{"compound": "WTiSiGe3", "space_group": "C2", "method": "r²SCAN", "lattice constant a [Å]": 4.831, "lattice constant b [Å]": 8.684, "lattice constant c [Å]": 4.938, "density [g/cm³]": 8.773, "mean distance to the nearest neighbour [Å]": 2.550, "β of the conventional cell [°]": 119.2}
{"compound": "ordered Hg0.25Zn0.75Se0.75Te0.25", "space_group": "#156", "method": "HSE", "calculated smallest direct gap [eV]": 0.221}
{"compound": "ordered BaTe0.75S0.25", "space_group": "#221", "method": "rMS-RPBEl", "formation energy [eV/atom]": -1.9}
{"compound": "MoPt", "space_group": "#187", "method": "optPBE-vdW", "resistivity times mean free path, ρλ (in the basal plane) [10⁻¹⁶ Ω m²]": 6.489, "resistivity times mean free path, ρλ (along c) [10⁻¹⁶ Ω m²]": 6.553}
{"compound": "MgHgZn2Te4", "space_group": "P3m1", "system": "-3% biaxial strain in the (0001) plane, other dimensions held", "method": "PBE0", "calculated band gap [eV]": 2.1}
{"compound": "HfTiIn", "space_group": "P4/nmm", "method": "GGA-PBEsol", "density of states within about 0.2 eV of the Fermi level [states/eV per atom]": 0.933, "elastic constant C11 [GPa]": 120.5, "elastic constant C12 [GPa]": 96.16, "elastic constant C13 [GPa]": 52.46, "elastic constant C33 [GPa]": 218.8, "elastic constant C44 [GPa]": -13.18}
{"compound": "ordered Ta0.75Nb0.25N", "space_group": "#187", "method": "PET-MAD-S 1.6 (machine-learned potential)", "lowest optical phonon at the zone centre (negative if imaginary) [cm⁻¹]": 97.96}
{"compound": "IrCu3", "space_group": "#139", "method": "GGA-PBEsol", "formation energy [eV/atom]": 0.2}
{"compound": "rutile osmium(IV) oxide", "method": "r²SCAN", "density of states within about 0.2 eV of the Fermi level [states/eV per atom]": 0.395, "Drude plasma energy (mean over directions) [eV]": 3.430, "Drude plasma energy (in the basal plane) [eV]": 3.562, "Drude plasma energy (along c) [eV]": 3.150, "resistivity times mean free path, ρλ (mean over directions) [10⁻¹⁶ Ω m²]": 16.86, "resistivity times mean free path, ρλ (in the basal plane) [10⁻¹⁶ Ω m²]": 15.66}
{"compound": "CZSiS (Cu2ZnSiS4)", "space_group": "#7", "system": "+1.2% (100) biaxial strain", "method": "SevenNet-l3i5 (machine-learned potential)", "energy relative to the unstrained cell [meV/atom]": 1.820, "mean in-plane stress, positive in tension [GPa]": 1.315}
{"compound": "Ba3Se2Te", "space_group": "#164", "method": "DD-RSH-CAM", "calculated band gap [eV]": 2.9}
{"compound": "EuB2", "space_group": "#139", "method": "PET-OMat-S (machine-learned potential)", "remark": "not the ground state", "formation energy [eV/atom]": 0.8}
{"compound": "HfWTi2Si4", "space_group": "#25", "method": "SevenNet-l3i5 (machine-learned potential)", "bulk modulus [GPa]": 139}
{"compound": "AuCd", "space_group": "#62", "system": "lattice parameters set to AuGa values", "method": "MACE-MPA-0 (machine-learned potential)", "lowest optical phonon at the zone centre (negative if imaginary) [cm⁻¹]": 49.40}
{"compound": "Bi4O7", "space_group": "#2", "method": "LDA", "calculated smallest direct gap [eV]": 1.237, "experiment": "band gap 1.82 eV (powder, UV-vis diffuse reflectance)"}
{"compound": "GeCu2O4", "space_group": "#70", "method": "GGA-PBEsol", "remark": "doubtful: it relaxed to a cell whose proportions differ from the given one's by over 8%", "lowest optical phonon at the zone centre (negative if imaginary) [cm⁻¹]": 96.10}
{"compound": "Ti2PtPdGa2", "space_group": "#187", "method": "vdW-DF3-opt1", "volume [Å³/atom]": 15}
{"compound": "PbZnSn2Se4", "space_group": "#12", "method": "GGA-PBEsol", "shear modulus (Hill average) [GPa]": 16.86, "Young's modulus (Hill average) [GPa]": 45.27, "Poisson's ratio (Hill average)": 0.343, "longitudinal speed of sound in a polycrystal [km/s]": 3.199, "transverse speed of sound in a polycrystal [km/s]": 1.565, "elastic Debye temperature [K]": 179.2}
{"compound": "Fr6H2BrCl3", "space_group": "Cm", "method": "r²SCAN", "shortest distance from Cl to its first shell of neighbours [Å]": 3.550, "longest distance from Cl to its first shell of neighbours [Å]": 3.595}
{"compound": "Ba3AlO", "space_group": "#221", "system": "lattice parameters set to Ba3InO values", "method": "r²SCAN", "mean distance to the nearest neighbour [Å]": 2.978, "mean distance from the Al site to its 12 nearest neighbours [Å]": 3.890}
{"compound": "CaScCu2Ga2", "space_group": "#164", "method": "HSE12", "lowest optical phonon at the zone centre (negative if imaginary) [cm⁻¹]": 91.84}
{"compound": "Li3PS3", "space_group": "R3m", "method": "r²SCAN", "calculated smallest direct gap [eV]": 3.154}
{"compound": "Mg3Ca", "space_group": "#225", "method": "optB88-vdW", "formation energy [eV/atom]": -0.1}
{"compound": "La2NiZn", "space_group": "#38", "system": "at 6 GPa", "method": "GGA-PBEsol", "lowest optical phonon at the zone centre (negative if imaginary) [cm⁻¹]": 65.90}
{"compound": "AgCuAl2O4", "space_group": "P-6m2", "system": "-2.4% biaxial strain in the (0001) plane", "method": "HSE", "calculated band gap [eV]": 2.4}
{"compound": "V2Rh", "space_group": "Fd-3m", "system": "on the lattice of Fe2Rh", "method": "rSCAN", "calculated band gap [eV]": 0.0}
{"compound": "NaInSe2", "space_group": "R-3m", "method": "HSE06@PBE", "calculated band gap [eV]": 1.8}
{"compound": "chalcopyrite AgGaS2", "space_group": "I-42d", "method": "HSE", "lowest optical phonon at the zone centre (negative if imaginary) [cm⁻¹]": 40.52}
{"compound": "Cs3SeO4H", "space_group": "#215", "system": "lattice parameters set to Cs3SO4H values", "method": "HSE", "mean distance to the nearest neighbour [Å]": 2.250, "mean distance from the Se site to its 4 nearest neighbours [Å]": 1.641}
{"compound": "CsRbGeBrCl3", "space_group": "#44", "method": "GGA-PBEsol", "electron effective mass [m_e]": 0.17}
{"compound": "ScGa2", "space_group": "#191", "method": "OFR2", "formation energy [eV/atom]": -0.6}
{"compound": "ZnAlBTe4", "space_group": "#82", "method": "GGA-PBEsol", "formation energy [eV/atom]": -0.1}